| Crystal | Symmetry | Case | measured | Functional | Remark | Result |
|---|---|---|---|---|---|---|
| hexagonal LiO | P63/mmc | Zn substituting for Li (site 1 of 2), 1 in 36 | - | r2SCAN+rVV10 | - | cell spin magnetic moment 1 μB; maximum site-projected spin moment 0.081 μB |
| Al10AsP7Sb2 | Pm | - | - | PBEsol | - | volume 17.6 Å³ per atom |
| monoclinic GeSi2Sn2 | C2/m | substitutional As impurity at the Ge site, 1/6 substitution | - | HSE06 | doubtful: it includes the strain energy of another functional's geometry | substitutional energy 0.41 eV |
| tetragonal As2CsKMg2 | P4mm | - | - | HSE06 | - | calculated electronic band gap 1.68 eV |
| scheelite-type lutetium orthovanadate | - | substitutional Ta impurity at the vanadium site, 1/4 substitution | undoped LuVO4 (I41/amd): band gap 3.76 eV (optical absorption) | DD-r2SCANH | - | calculated width of the largest electronic gap close to E_F 4.902 eV; calculated energy gap between occupied and unoccupied states 4.902 eV |
| Rb2NaHgF6 | I4/m | Cs substituting for Rb, 10% Cs | - | TASK | doubtful: the average over energy may be far from the value at the Fermi level itself, and can even change the other way | electronic DOS in a window of about ±0.4 eV centered on the Fermi energy 0.527 states/eV per atom |
| Ga5As3Sb2 | I-4m2 | - | - | HSE06 | - | lattice parameter along the a axis 4.153 Å; lattice constant c 29.29 Å; mass density 5.370 g cm⁻³; average distance from each atom to its closest neighbor 2.519 Å; shortest nearest-neighbor distance 2.494 Å |
| W3Mo3Al2 | R32 | (10-10) surface, 8.1 Å film | - | LDA | - | electronic DOS in a window of about ±0.2 eV centered on the Fermi energy 0.901 states/eV per atom |
| tetragonal CoRh4(110) surface | I4/m | 4.2 Å slab | - | PBEsol | - | electronic DOS in a window of about ±0.2 eV centered on the Fermi energy 2.054 states/eV per atom; spin polarization near E_F -6.14 %; maximum site-projected spin moment 1.939 μB |
| trigonal As2Be2LiNa(11-20) surface | P-3m1 | 9.5 Å slab | - | HSE06 | - | average distance from each atom to its closest neighbor 2.402 Å; separation of the film's two opposite outermost atomic planes 7.723 Å; shortest nearest-neighbor distance 2.176 Å |
| cubic Al2CuNi(110) surface | Fm-3m | 10.3 Å slab | - | PET-OMat-S (machine-learned potential) | - | specific surface energy 1.24 J m-2 |
| tetragonal Ag2BeGeSe4 | I-4 | substitutional Cl impurity at the Se site, 1/16 substitution | - | HSE06 | - | substitutional energy 0.14 eV |